First-principles data

crystal & space group & case & method & remark & result & measured \\
\hline
ordered Ge₀.₅Si₀.₅O₂ & Cc & +1% (100) biaxial strain & PBEsol & - & mean electron effective mass 0.54 electron masses & - \\
ScHf₂Nb & Pmm2 & - & SevenNet-0 (machine-learned potential) & doubtful: it relaxed to a cell whose proportions differ from the given one's by over 8% & formation energy 0.09 eV per atom & - \\
ordered In₀.₅Al₀.₅N & C2/m & - & r2SCAN & - & volume 10.7 Å³ per atom & - \\
Ba₂YNbO₆ (barium yttrium niobate) & Fm-3m & +1% (111) biaxial strain & HSE06@PBE & - & calculated smallest direct gap 4.715 eV & unstrained Ba2YNbO6 (Fm-3m): band gap = 3.8 eV (powder, diffuse reflectance) \\
ZrSiO4 & I41/amd & +0.5% biaxial strain in the (100) plane & r2SCAN & - & hole mass (harmonic mean over directions) 2.331 m_e; energy relative to the unstrained cell 0.778 meV/atom; mean in-plane stress, positive in tension 2.677 GPa & - \\
TiTa2NbC4 & Cmmm & - & PBE & - & density of states within about 0.2 eV of the Fermi level 0.338 states/eV per atom & - \\
cubic caesium tin bromide & - & +0.8% (001) biaxial strain & PBEsol & - & calculated smallest direct gap 0.306 eV & - \\
Pb2ZrTiO6 & Fm-3m & - & r2SCAN & - & volume 13.2 Å³ per atom & - \\
lonsdaleite (carbon) & - & -4.5% (10-10) biaxial strain & non-SCC DFTB (tight binding) & - & energy relative to the unstrained cell 110.8 meV/atom; mean in-plane stress, positive in tension -76.64 GPa & - \\
VTiSSe₃ & P3m1 & - & LDA & - & density of states within about 0.2 eV of the Fermi level 0.444 states/eV per atom; spin polarisation near the Fermi level 16.69 %; largest spin moment on one atom 0.924 μB & - \\
Ta₃VO₁₀ & Pm & - & PET-OMAD-S+D3(BJ) (machine-learned potential) & - & volume 13.0 Å³ per atom & - \\
cubic barium zirconium oxide & Pm-3m & ε_[001] = +0.75%, uniaxial & HSE06@PBE & - & calculated smallest direct gap 5.242 eV & unstrained BaZrO3 (cubic perovskite, Pm-3m): smallest direct gap = 4.86 eV (UV-visible transmittance) \\
TaSnTe₄ & - & 2D form & r2SCAN & - & formation energy -0.25 eV per atom & - \\
CoFe & P2₁/m & - & PBEsol & - & formation energy 0.02 eV per atom & - \\
SrZnSe₂ & P3m1 & at 0.5 gigapascals & HSE06@PBE & - & calculated band gap 1.79 eV & - \\
Ga3AlAs4 & Pm & +3% shear strain between [001] and [100] & LDA & - & calculated smallest direct gap 0.649 eV & Ga0.75Al0.25As (alloy, F-43m): band gap = 1.81 eV (film, 300 K, direct, reflectivity) \\
4H-SiC & P63mc & started as P63mc & HSE06@PBE & - & calculated smallest direct gap 4.422 eV & SiC (cubic, F-43m): smallest direct gap = 6.0 eV (300 K) \\
Al₂CO (aluminium monoxycarbide) & R3m & lattice fixed to that of Ga₂CO & PBE & - & mean distance to the nearest neighbour 1.971 Å; mean distance from the Al site to its 4 nearest neighbours 2.031 Å & - \\
PdBr₂ (palladous bromide) & - & 2D form, lattice fixed to that of NiBr₂ & PBE & - & work function 5.40 eV & - \\
tetragonal magnesium difluoride & - & - & PBEsol & - & energy relative to the Pa-3 structure -54.12 meV/atom & - \\
ordered GaAs₀.₇₅Sb₀.₂₅ & R3m & - & HSE06 & - & calculated smallest direct gap 0.423 eV & GaAs0.75Sb0.25 (alloy, F-43m): band gap = 1.08 eV (film, 300 K, photoemission) \\
Ba₂CuS₃ & P-6 & - & SevenNet-0 (machine-learned potential) & without LO-TO splitting & highest zone-center phonon frequency 327 cm⁻¹ & - \\
AgCu5Cl6 & P3m1 & - & LDA & - & hole mass (harmonic mean over directions) 0.875 m_e; shear modulus (Hill average) 10.33 GPa; Young's modulus (Hill average) 29.47 GPa; elastic constant C11 74.28 GPa; elastic constant C12 56.64 GPa & - \\
rhombohedral barium metatitanate & R3m & +3% (0001) biaxial strain & PET-MAD-S 1.6+D3(BJ) (machine-learned potential) & - & volume 13.5 Å³ per atom & unstrained BaTiO3 (R3m): volume = 12.85 Å³/atom (diffraction) \\
Cs₂PbSnI₆ & Pmc2₁ & - & PBE & doubtful: the k-points may have missed a band edge, or a crossing of bands & calculated band gap 2.11 eV & Cs2PbSnI6 (alloy, Pnma): band gap = 1.35 eV (film, optical absorption onset) \\
CaCdSi2O6 & C2/c & - & r²SCAN+rVV10 & - & volume 12.0 Å³ per atom & - \\
SnSi2C3 & Cm & -0.75% biaxial strain in the (001) plane & WC & - & calculated band gap 0.74 eV & - \\
ordered Hf₀.₅Zr₀.₅Cl₄ & P-1 & ε_biax = -3.6% in the (100) plane, all other strains zero & HSE06@PBE & - & calculated smallest direct gap 5.093 eV & - \\
AsSb3 & Cm & +1% biaxial strain in the (100) plane & LDA & - & energy relative to the unstrained cell 1.201 meV/atom; mean in-plane stress, positive in tension 0.786 GPa & - \\
ordered InP₀.₆As₀.₄ & Cm & - & HSE06 & - & calculated smallest direct gap 1.035 eV & InP0.6As0.4 (alloy, F-43m): band gap = 0.93 eV (film, 4 K, photoluminescence) \\
YCoAs & P6₃/mmc & - & PBE & - & largest spin moment on one atom 0.010 μB & - \\
CoPtNi & Imm2 & +1% biaxial strain in the (001) plane & PBE & - & net magnetic moment 0.98 μB per atom & - \\